First-principles data

At the rSCAN level, B2 AgCd shows a volume of 18.7 Å3/atom. In the lab, it shows a volume of 18.46 Å³/atom (diffraction).